Simulation summary

formula & symmetry & case & measured & theory & remark & result \\
\hline
Cs$_{2}$FeNiF$_{6}$ & R3m, rhombohedral & - & - & PBE+U & - & volume 17 Å³/atom \\
cubic perovskite SrZrO$_{3}$ & - & pressure: 5 GPa & SrZrO3 (Pnma) at ambient pressure: volume = 13.79 Å³/atom (diffraction) & PET-OMat-S (machine-learned potential) & - & volume 14 Å³/atom \\
Al$_{4}$PAsSb$_{2}$ & I-4, tetragonal & - & - & DFT-LDA & - & bulk elastic modulus 68 GPa \\
w-BN & - & shear strain of +1.12% between the [1-100] and [11-20] directions & - & DFT (PBEsol) & - & strain energy 0.937 meV/atom; τ$_{shear}$ 4.533 GPa \\
ScInN$_{2}$ & R-3m, rhombohedral & - & - & DFT (PBEsol) & - & conduction-band effective mass 0.71 m_0 \\
FeNiO$_{2}$ & P4/mmm, tetragonal & -2.25% biaxial strain parallel to (001) & - & r2SCAN+rVV10 & - & density of electronic states g(E) within roughly 0.2 eV on either side of the Fermi level 0.651 states/eV per atom; average Fermi velocity 1.509 10⁵ m/s; spin polarization near the Fermi level -99.99 %; largest local magnetic moment (spin contribution) 3.796 μB \\
Y$_{2}$InN$_{3}$ & P-3m1, trigonal & pressure: 10 GPa & - & DFT (PBEsol) & - & volume 13 Å³/atom \\
Hf$_{3}$ScTi$_{4}$Si$_{8}$ & Pm, monoclinic & +0.8% biaxial strain parallel to (001) & - & DFT (PBE) & - & density of electronic states g(E) within roughly 0.4 eV on either side of the Fermi level 0.408 states/eV per atom \\
Hg$_{4}$MgTe$_{5}$ & Imm2, orthorhombic & - & - & MACE-MPA-0+D3(BJ) (machine-learned potential) & - & minimum optical phonon frequency ω$_{min}$ at the Γ point (imaginary modes negative) 20.10 cm^-1 \\
Ga$_{4}$PAsSb$_{2}$ & Cm, monoclinic & - & - & hybrid DFT (HSE06) & - & theoretical E$_{g}$ 1.0 eV \\
CdZnO$_{2}$ & P-4m2, tetragonal & ε$_{biax}$ = +2.4% in the (001) plane, all other strains zero & - & DFT-LDA & - & strain energy 12.47 meV/atom; mean in-plane normal stress in the tension-positive convention 6.054 GPa \\
Ga3AlAs3Bi & Pm & - & - & DFT (PBEsol) & - & heat of formation -0.2 eV per atom \\
In3GaN4 & P3m1 & +1% biaxial strain in the (0001) plane, other dimensions held & - & GFN1-xTB (tight binding) & - & strain energy 1.789 meV/atom; mean in-plane normal stress in the tension-positive convention 1.738 GPa \\
ZrSnSe$_{3}$Te & - & two-dimensional crystal, +3% in-plane biaxial strain & - & PET-OMAD-S (machine-learned potential) & - & minimum optical phonon frequency ω$_{min}$ at the Γ point (imaginary modes negative) 39.50 cm^-1 \\
Ta2NbCo9 & P4/mmm & -1.5% uniaxial strain along [110] & - & SevenNet-0 (machine-learned potential) & - & strain energy 1.666 meV/atom; stress along the uniaxial loading direction (positive for tension) -3.028 GPa \\
hexagonal Ta5Si3 & P63/mcm & -1% biaxial strain in the (0001) plane & - & DFT (PBE) & - & density of electronic states g(E) within roughly 0.4 eV on either side of the Fermi level 0.609 states/eV per atom; strain energy 4.809 meV/atom; mean in-plane normal stress in the tension-positive convention -4.817 GPa \\
FePt & R-3m, rhombohedral & - & FePt (P4/mmm): volume = 13.80 Å³/atom (diffraction) & DFT (PBE) & - & volume 14 Å³/atom \\
orthorhombic perovskite KNbO$_{3}$ & - & shear strain of +3% between the [001] and [010] directions & - & revPBE & - & theoretical E$_{g}$ 2.1 eV \\
Cd2SeS & Pmn21 & +1.5% biaxial strain in the (001) plane & - & DFT (r2SCAN) & - & orientationally averaged effective hole mass (harmonic average) 0.325 m_0; strain energy 1.611 meV/atom; mean in-plane normal stress in the tension-positive convention 0.632 GPa \\
YAl$_{3}$N$_{4}$ & Pm-3m, cubic & constrained to the ScAl$_{3}$N$_{4}$ lattice & - & WC & - & conduction-band effective mass 0.31 m_0 \\
Zr6NiZn & Pm-3 & +0.8% uniaxial strain along [111] & - & DFT (PBEsol) & - & density of electronic states g(E) within roughly 0.2 eV on either side of the Fermi level 1.285 states/eV per atom; strain energy 0.131 meV/atom; stress along the uniaxial loading direction (positive for tension) 0.321 GPa \\
CrMnSTe & P3m1, trigonal & - & - & LAK & doubtful: it includes the strain energy of another functional's geometry & heat of formation -0.4 eV per atom \\
CsPbClBr$_{2}$ & P4/mmm, tetragonal & - & - & MACE-MPA-0+D3(BJ) (machine-learned potential) & - & Hill-averaged shear modulus G$_{H}$ 9.20 GPa; E$_{VRH}$ 24.24 GPa; C$_{11}$ 48.87 GPa; C$_{12}$ 7.15 GPa; C$_{13}$ 8.75 GPa; C$_{33}$ 51.83 GPa \\
CdZnCl$_{4}$ & - & two-dimensional crystal, +1.2% in-plane biaxial strain & - & MACE-MPA-0 (machine-learned potential) & - & strain energy 1.583 meV/atom; avg. in-plane σ$_{2D}$ (tension > 0) 0.493 N/m \\